DFT results

According to r2SCAN meta-GGA, IrFe3Hf2 in No. 194 has a modulus of rigidity of 88 GPa and a Young modulus of 228 GPa.
According to DFT (PBEsol), La16MnCu15Sb32 in I-42m has a ρ_calc of 7.68 g cm⁻³, an E_hull (compound itself excluded from the hull) of 6 meV per atom and an electronic density of states at the Fermi level N(EF) of 0.31 per eV per atom.
At the r2SCAN+rVV10 level, Ga4TeSe3 in Cm shows a formation enthalpy of -0.60 eV/atom.
According to DFT-LDA, TiGeSi (11-1) in No. 15 has a work function Φ of 4.61 eV.
At the r2SCANh level, Ti3Zr12Ba16GeO48 in No. 225 shows a computed energy band gap of 4.02 eV.
According to r2SCAN meta-GGA, PbPd4As3 in No. 44 has a ρ_calc of 9.68 g cm⁻³, an E_hull (compound itself excluded from the hull) of 18 meV per atom, a cohesive energy of 3.82 eV/atom and an electronic density of states at the Fermi level N(EF) of 0.39 per eV per atom.
According to r2SCAN meta-GGA, Ba2AlGe2 in C2/m has an average volume per atom of 31.2 A^3/atom.
At the r2SCAN+rVV10 level, Cs2ZrTe3O12 in R-3m shows a computed energy band gap of 2.54 eV.
At the r2SCAN meta-GGA level, Co2NbB4 (001) in No. 71 (spin polarization neglected) shows a work function Φ of 5.04 eV.
According to r2SCAN+rVV10, Nd2CaTe4 (100) in No. 122 (remark: 4f levels left out) has a CBM depth below vacuum (semi-local functional) of 3.21 eV and a semi-local DFT ionization potential (IP) of 4.59 eV.
At the r2SCAN meta-GGA level, In3PtNa3O8 in No. 12 shows a modulus of rigidity of 50 GPa and a Young modulus of 126 GPa.
According to r2SCAN meta-GGA, ZnCo4Si3 in No. 146 has an average volume per atom of 11.0 A^3/atom.
According to r2SCAN meta-GGA, the (001) surface of Sr2Al6O11 in Pnnm has a surface energy γ of 1.74 J m-2.
At the r2SCAN meta-GGA level, PtLaSi2 in No. 63 shows a modulus of rigidity of 65 GPa and a Young modulus of 166 GPa.
At the r2SCAN meta-GGA level, a neutral sulfur vacancy (VS) in GaCuGeS4 in No. 82 shows a total magnetic moment change ΔM upon vacancy formation of 0.00 μB.
At the the study of a defect (r2SCAN, against HSE06's band edges, with one trapped carrier's self-interaction removed) level, Ga on Si's site in Zn2SiO4 in R-3 shows a formation energy of the defect with the Fermi level at mid-gap, under growth conditions that favour it of 1.59 eV.
According to DFT (PBEsol), Sc2Co in I4/mcm has a formation enthalpy of -0.26 eV/atom. Experimentally, it has a formation enthalpy of -80.2 kJ/mol, or -0.277 eV per atom (give or take 0.02, by direct synthesis calorimetry).
According to r2SCAN meta-GGA, Ti4Sr3RaO12 in No. 123 has an average volume per atom of 12.3 A^3/atom.
At the r2SCAN meta-GGA level, Be2Ge2AsP3 in No. 5 shows a formation enthalpy of -0.31 eV/atom.
According to DD-r2SCANH, Mg3Al14O24 in Cm has a DD-r2SCANH minimum direct gap minus fundamental gap of 0.15 eV.
At the r2SCAN meta-GGA level, the (11-3) surface of Hf7ZrO16 in P-1 shows an ionization potential (IP) of 6.84 eV.
According to HSE06 hybrid DFT, Fe9Ca4O17 in No. 5 (remark: the magnetic order is undecided) has a maximum magnetic moment on an individual atom of 3.99 μB and a μ_0M_s of 0.46 T.
At the r2SCAN+rVV10 level, TaNi2Se2S in P21/m shows a magnetic moment per atom of 0.00 μ_B/atom.
According to r2SCAN+rVV10, C6N4S2Cl2 in No. 14 has a formation enthalpy of 0.17 eV/atom.
According to HSE06+D3, Hg3SeS2 in No. 9 has a magnetic moment per atom of 0.00 μ_B/atom.
At the a hydrogen-like model (on r2SCAN's band mass) level, an arsenic atom occupying a selenium lattice site (AsSe) in In2Cu2SeS3 in No. 5 (remark: a hydrogen-like estimate) shows an acceptor level above the VBM of 0.05 eV and an energy separation between the deepest defect level and the nearest band edge of 0.05 eV.
According to r2SCAN meta-GGA, interstitial P in gamma-Ca2SiO4 in Pnma (remark: with the framework broken) has a binding energy of an extra phosphorus atom to the host lattice of -3.87 eV.
At the HSE06 hybrid DFT level, NaSCN in Pnma shows a computed energy band gap of 5.30 eV.
According to r2SCAN's bands with HSE06's correction to the gap (with spin-orbit coupling), inverse spinel dizinc stannate in No. 74 (temperature: 300, carriers: electrons, doping: 19) has a computed band gap in the presence of spin-orbit coupling of 2.86 eV.
According to HSE06 hybrid DFT, tristrontium dinitride in No. 206 has a computed energy band gap of 1.21 eV.
At the r2SCAN+rVV10 level, a neutral bismuth vacancy (VBi) in α-dibismuth tritelluride (under bismuth-rich conditions) shows a formation energy of 2.24 eV.
According to r2SCAN meta-GGA, Ni7Fe (111) in No. 225 has a CO2 adsorption energy ΔE_ads in the molecular state from r2SCAN of -0.17 eV.